Computed values

With HSE06+D3, we obtain for C9H6FNO3Se (space group P-1, no. 2) (remark: doubtful: two programs disagree under rVV10) an a-axis length of 5.569 Å and a cell parameter along the b axis of 7.897 Å.
With HSE06, we obtain for Li2MnSe4Zr (space group P2/m, no. 10) (collinear AFM, moments changing sign from one (001) plane to the next) a magnetization M of 0.0 μB per atom.
Calculations on C6Al2Cl10N2S4 (space group P-1) (+2% uniaxial strain along [001]) with rVV10 yield a cell volume per atom of 22 Å3/atom. In the lab, unstrained C6Al2Cl10N2S4 (P-1) shows a volume of 22.63 Å³/atom (293 K, diffraction).
With rSCAN, we obtain for Hf3In2 (space group R-3m, no. 166) (P = 1 GPa) a D(E) averaged from about 0.2 eV below to about 0.2 eV above EF of 0.887 states/eV per atom.
Calculations on Ru2MoNiAl4 (space group P4mm) with PET-OMat-S (machine-learned potential) yield a c44 of 111.5 GPa, a Poisson's ratio (Voigt–Reuss–Hill average) of 0.301, a polycrystalline longitudinal sound velocity of 6.330 km s⁻¹, a transverse elastic wave velocity in the polycrystal of 3.377 km s⁻¹ and an elastic Debye temperature θD of 470.0 K.
With PET-OMat-S (machine-learned potential), we obtain for CuHf2N4Sc (space group Cmcm, no. 63) a lowest zone-center optical phonon frequency (negative if imaginary) of -110.0 cm^-1.
Calculations on BaCuZn2 (space group R3m, no. 160) with MACE-MPA-0 (machine-learned potential) yield a cell volume per atom of 24 Å3/atom.
Calculations on Mn2CoIn (space group F-43m) with LDA (VWN) (remark: doubtful) yield a D(E) averaged from about 0.2 eV below to about 0.2 eV above EF of 0.524 states/eV per atom, an average Fermi velocity of 1.714 10⁵ m/s, a spin polarisation near the Fermi level of 28.31 % and a highest spin moment of any atom of 2.922 Bohr magnetons.